{"compound": "spinel cobalt rhodite", "method": "LDA", "highest spin moment of any atom [Bohr magnetons]": 2.237, "experiment": "ordered moment 3.11 μB (for Co, at 4 K, by neutron diffraction, on a powder)"}
{"compound": "ordered InGa0.5Al0.5O3", "space_group": "R3", "system": "+0.75% equibiaxial strain in (11-20)", "method": "SevenNet-l3i5 (machine-learned potential)", "strain energy per atom [meV atom⁻¹]": 1.045, "average in-plane normal stress (+ tensile, − compressive) [GPa]": 1.997}
{"compound": "VCo6Ge3Si3", "space_group": "P6mm", "method": "PBE", "density of states N(E) averaged over approximately EF ± 0.4 eV [states/eV per atom]": 0.730, "spin polarisation of the electronic states near the Fermi level [%]": 2.15, "highest spin moment of any atom [Bohr magnetons]": 0.498}
{"compound": "Cd2PbGeO6", "space_group": "R3", "method": "PBE+rVV10L", "remark": "doubtful: it includes the strain energy of another functional's geometry", "enthalpy of formation [eV per atom]": -1.20}
{"compound": "CoAgCuPd", "space_group": "P3m1", "method": "r2SCAN", "density of states N(E) averaged over approximately EF ± 0.4 eV [states/eV per atom]": 0.697, "spin polarisation of the electronic states near the Fermi level [%]": -58.25, "highest spin moment of any atom [Bohr magnetons]": 2.028}
{"compound": "AsGa3N4", "space_group": "P3m1", "method": "PBE", "calculated lowest direct bandgap [eV]": 0.866}
{"compound": "IrRhCo2", "space_group": "Cm", "method": "PBEsol", "volume [Å^3/atom]": 12.2}
{"compound": "HfMoSe5", "space_group": "I4mm", "system": "at 3 GPa", "method": "PBEsol", "volume [Å^3/atom]": 36.2}
{"compound": "SnPb3Se3Te", "space_group": "Pm", "method": "PBE", "remark": "doubtful: it includes the strain energy of another functional's geometry", "enthalpy of formation [eV per atom]": -0.47}
{"compound": "Ag5Ge2", "space_group": "R-3m", "method": "PET-OMat-S (machine-learned potential)", "volume [Å^3/atom]": 18.9}
{"compound": "In8PAs7", "space_group": "Pm", "method": "PBE", "average In-site bond length (4 nearest neighbors) [Å]": 2.668}
{"compound": "NiWMo2", "space_group": "Cmm2", "method": "PBEsol", "longest Ni bond length in the first coordination shell [Å]": 3.219}
{"compound": "ordered W0.75Mo0.25Se1.25Te0.75", "space_group": "Pm", "method": "PBE", "remark": "doubtful: it includes the strain energy of another functional's geometry", "enthalpy of formation [eV per atom]": -0.31}
{"compound": "BaPbZr2O6", "space_group": "P4/mmm", "system": "under uniaxial strain of -3% in the [110] direction", "method": "revPBE", "harmonic average of the effective mass of holes over crystal directions [m0]": 1.587, "strain energy per atom [meV atom⁻¹]": 8.944, "longitudinal stress in uniaxial tension (+) or compression (−) [GPa]": -6.277}
{"compound": "Mo3Fe3Sn2", "space_group": "Amm2", "system": "under uniaxial strain of +1.2% in the [001] direction", "method": "PBE", "magnetic moment per atom [μ_B/atom]": 0.90}
{"compound": "CoNi3GeSi3", "space_group": "Pm", "system": "+1.2% equibiaxial strain in (001)", "method": "MACE-MPA-0 (machine-learned potential)", "strain energy per atom [meV atom⁻¹]": 2.676, "average in-plane normal stress (+ tensile, − compressive) [GPa]": 2.832}
{"compound": "ordered BiIn0.5Ga0.5O3", "space_group": "P-6m2", "system": "lattice parameters set to Y2InGaO6 values", "method": "PBEsol", "calculated Eg [eV]": 1.22}
{"compound": "Lu3Ru2", "space_group": "P63/m", "method": "r2SCAN", "remark": "doubtful", "density of states N(E) averaged over approximately EF ± 0.2 eV [states/eV per atom]": 0.417}
{"compound": "MnPtNi2", "space_group": "Pmm2", "method": "PBE", "magnetic moment per atom [μ_B/atom]": 1.22}
{"compound": "Ti2Ag", "space_group": "I4/mmm", "system": "P = 1.5 GPa", "method": "CHGNet 0.3.0 (machine-learned potential)", "remark": "doubtful: it relaxed to a cell whose proportions differ from the given one's by over 8%", "volume [Å^3/atom]": 17.2}
{"compound": "B2 TmMg", "space_group": "Pm-3m", "method": "LDA", "remark": "without LO-TO splitting", "highest Γ-point phonon frequency [cm^-1]": 211}
{"compound": "Pd", "space_group": "Fm-3m", "method": "PBE", "bulk modulus [GPa]": 166, "experiment": "bulk modulus 180.8 GPa (fcc)"}
{"compound": "beta-titanium", "system": "P = 2 GPa", "method": "PET-MAD-S 1.6 (machine-learned potential)", "enthalpy with the P6/mmm phase taken as zero [meV atom⁻¹]": 150.0}
{"compound": "wurtzite gallium arsenide", "space_group": "P63mc", "system": "under uniaxial strain of +0.75% in the [0001] direction", "method": "HSE06@PBE", "calculated lowest direct bandgap [eV]": 1.036, "experiment": "unstrained GaAs (sphalerite, F-43m): band gap 1.42 eV (298 K)"}